Calculated properties

formula; space group; system; method; remark; result; experimental value
CaLaNiCu; Amm2, orthorhombic; (010) surface, 7.9 Å thin film; HSE06; -; electron work function 3.03 eV; -
Ba2HgSbBi; Cmc2_1, orthorhombic; (100) surface, 9.8 Å thin film; r²SCAN; -; ionization potential 3.76 eV; -
WPt5Zn4; P4/mmm; (101) surface, 5.5 Å film; PET-OMAD-S (machine-learned potential); -; specific surface energy 1.68 J m-2; -
CaRuGa2; R-3m, rhombohedral; neutral V_Ru center, 32-atom supercell; r2SCAN+rVV10; -; electronic DOS in a window of about ±0.4 eV centered on the Fermi energy 0.455 states/eV per atom; -
W3AgRh8; P1, triclinic; dopants close together; r²SCAN; -; d_min(Ag–Ag) 2.693 angstrom; -
Hf7C3; R-3m; neutral C vacancy (site 2 of 2), 30-atom cell; optB88-vdW; -; electronic DOS in a window of about ±0.4 eV centered on the Fermi energy 0.673 states/eV per atom; -
TiRuPtAl; P4mm, tetragonal; -; LDA; -; "electronic DOS in a window of about ±0.2 eV centered on the Fermi energy 0.580 states/eV per atom; average electron speed at the Fermi level 3.161 10⁵ m/s"; -
MoN (molybdenum mononitride); P3m1, trigonal; In_Mo center, substitution level 1/18; SevenNet-l3i5 (machine-learned potential); -; ΔE_sub 1.82 eV; -
GaSn2Bi; I-42d; (110) surface, 6.8 Å film; mBEEF; -; electronic DOS in a window of about ±0.2 eV centered on the Fermi energy 0.226 states/eV per atom; -
Mo4GaS8; F-43m; Se substituting for S (3-fold site), 12.5% Se; rSCAN; doubtful: the cells may differ in a second way, such as a distortion that only some of them made, so their differences needn't come from the stated change; electronic DOS in a window of about ±0.4 eV centered on the Fermi energy 0.393 states/eV per atom; -
RhCoZnAl; F-43m, cubic; neutral Zn_Co center, 32-atom supercell; HSE12; -; electronic DOS in a window of about ±0.4 eV centered on the Fermi energy 0.214 states/eV per atom; -
NbMo7; R-3m, rhombohedral; Sc_Nb center, substitution level 1/4; PET-OMAD-S (machine-learned potential); -; ΔE_sub 0.37 eV; -
Cs2HgClBr3; Immm; (100) surface, 10.9 Å film; BEEF-vdW; -; electron affinity (EA) 4.01 eV; -
Sr2RuRhGe2; P-4m2; neutral Rh-on-Ge antisite, 24-atom cell; HISS; -; electronic DOS in a window of about ±0.4 eV centered on the Fermi energy 0.325 states/eV per atom; -
Rb3FeO3; C2/m, monoclinic; Mg_Fe center, substitution level 1/6; HSE06; -; ΔE_sub 0.47 eV; -
MgIr4; I4/m; (110) surface, 17.2 Å film; PBEsol; -; electronic DOS in a window of about ±0.2 eV centered on the Fermi energy 0.788 states/eV per atom; -
ScGe (scandium monogermanide); Pnma, orthorhombic; neutral Sc_i center, in the scandium-rich limit, using a cell of 32 atoms; r²SCAN; -; defect formation energy 4.79 eV; -
HfPtZn; Cmcm, orthorhombic; (100) surface, 4.3 Å thin film; vdW-DF-cx; doubtful: it includes the strain energy of another functional's geometry; specific surface energy 2.35 J m-2; -
NbSnS2Se2; P-1, triclinic; -; r2SCAN+SOC; -; electronic DOS in a window of about ±0.4 eV centered on the Fermi energy 0.365 states/eV per atom; -
rocksalt tantalum carbide; -; Mg_Ta center, substitution level 1/16; r²SCAN; -; "a 4.461 angstrom; average distance from the dopant site to its 6 nearest neighbors 2.244 angstrom; relative variation of the volume per atom -0.062 %"; -
Mg3YCu8; Cm, monoclinic; neutral V_Cu center (site 2 of 4), 36-atom cell, μi = μi(pure element); r2SCAN+SOC; doubtful: it includes the strain energy of another functional's geometry; defect formation energy 1.24 eV; -
LaHfAu2Ga2; P-6m2, hexagonal; (11-20) surface, 8.9 Å thin film; HSE06; -; electron work function 4.25 eV; -
Zr6N2O; Pnnm, orthorhombic; (001) surface, 4.9 Å thin film; PBEsol; -; electronic DOS in a window of about ±0.2 eV centered on the Fermi energy 0.650 states/eV per atom; -
ordered Na0.5Li0.5YF4; Cmcm, orthorhombic; neutral Li_i center, 24-atom supercell; TM; -; "net μ_spin per cell 1 Bohr magnetons; maximum local spin moment 0.177 Bohr magnetons"; -
WZ indium phosphide; -; Te_In center, substitution level 1/24; CAM-B3LYP; -; "calculated largest eigenvalue gap in the neighborhood of the Fermi level 2.973 eV; calculated HOMO-LUMO energy gap ΔEHL 2.973 eV; net μ_spin per cell 1 Bohr magnetons; maximum local spin moment 0.362 Bohr magnetons"; InP (P63mc): band gap 1.42 eV (nanostructure, 300 K, photoluminescence)
CaPbHf2O6; Imm2, orthorhombic; Ag_Ca center, substitution level 1/4; r²SCAN; -; calculated HOMO-LUMO energy gap ΔEHL 0.000 eV; -
Sc5PdGa4; P4/mmm; neutral Ga vacancy (8-fold site), 40-atom cell, from the pure elements; PET-OMAD-S (machine-learned potential); -; defect formation energy 1.47 eV; -
La4Co2ZnCd2; Pm; -; MACE-MPA-0 (machine-learned potential); -; formation energy from the elements -0.26 eV atom⁻¹; -
Ti2Ir2CoCuAl2; P-4m2; neutral Cu vacancy, 32-atom cell, from the pure elements; PBEsol; -; defect formation energy 0.43 eV; -
Ba2In3Bi2; C2/m, monoclinic; (100) surface, 17.3 Å thin film; HSE06; -; electronic DOS in a window of about ±0.2 eV centered on the Fermi energy 0.397 states/eV per atom; -
NbSe2I2; -; atomically thin sheet; PBEsol; -; electron affinity (EA) 4.14 eV; -
pyrite-type lead dioxide; -; (110) surface, 5.7 Å thin film; HSE12s; -; ionization potential 7.63 eV; -